## ordered Al0.5Ga0.5As0.5P0.5 (Pmm2, no. 25)
DFT (PBE) results
V/N: 22.2 Å³ per atom

## ordered Al0.5Ga0.5P (P3m1, no. 156), under 6 GPa pressure
DFT (PBE) results
V/N: 19.5 Å³ per atom

## ordered W0.5Mo0.5O3 (P21/m, no. 11), -2% biaxial strain parallel to (001)
rVV10 results
length of lattice vector a: 3.797 Å
lattice constant b: 3.670 Å
c-axis lattice parameter: 14.68 Å
density ρ: 6.102 g/cc
mean nearest-neighbour (NN) spacing: 1.788 Å
minimum first-shell distance around Mo: 1.690 Å

## rocksalt lead telluride (Fm-3m, no. 225)
DFT-LDA results
computed energy band gap: 0.58 eV
lab value: band gap = 0.31 eV (cubic, 298 K)

## trititanium pentoxide (Ti3O5) (C2/m, no. 12), +0.5% biaxial strain parallel to (100)
r2SCAN meta-GGA results
length of lattice vector a: 9.689 Å
lattice constant b: 3.850 Å
c-axis lattice parameter: 9.372 Å
density ρ: 4.250 g/cc
mean nearest-neighbour (NN) spacing: 1.946 Å
minimum first-shell distance around O: 1.881 Å
lab value: Ti3O5 (C2/m): a = 9.75, c = 9.44 Å (on the paper's own axes); unstrained Ti3O5 (monoclinic, C2/m): density = 4.24 g/cm³ (X-ray density)

## CaSeS (Cc)
MACE-MPA-0 (machine-learned potential) results
ΔE_f: -1.26 eV/atom

## Cu2HgSiSe4 (I-4, no. 82)
PBE0 results
computed energy band gap: 1.89 eV

## ordered In0.75Al0.25P0.75Sb0.25 (Amm2, no. 38)
PET-MAD-S 1.6 (machine-learned potential) results
ΔE_f: -0.36 eV/atom

## Ag2Cu2PI (P4mm, no. 99)
r2SCAN meta-GGA results
V/N: 21.6 Å³ per atom

## CeB3C3 (R3m)
DFT (PBE) results
remark: doubtful
near-Fermi-level density of states (DOS, window half-width ≈ 0.2 eV): 0.523 states/eV per atom
spin polarization near E_F: 38.41 %
largest on-site spin moment: 0.241 Bohr magnetons

## BaCd2P2 (P-3m1, no. 164), -2.4% biaxial strain parallel to (0001)
r2SCAN+D3(BJ) results
computed smallest direct gap: 1.120 eV
lab value: unstrained BaCd2P2 (P-3m1): band gap = 1.46 eV (powder, photoluminescence)

## LiInS2 (Pna21)
HSE06@PBE results
computed energy band gap: 3.12 eV
lab value: band gap = 3.57 eV (orthorhombic wurtzite-type (beta-NaFeO2 type), single crystal, 300 K, optical absorption edge)